- fcc copper: GFN1-xTB (tight binding) volume per atom 14.0 Å³/atom [experiment: volume 11.81 Å³/atom (diffraction)]
- trigonal ordered TiS0.25Te1.75 (P3m1, trigonal): rev-vdW-DF2 volume per atom 26.1 Å³/atom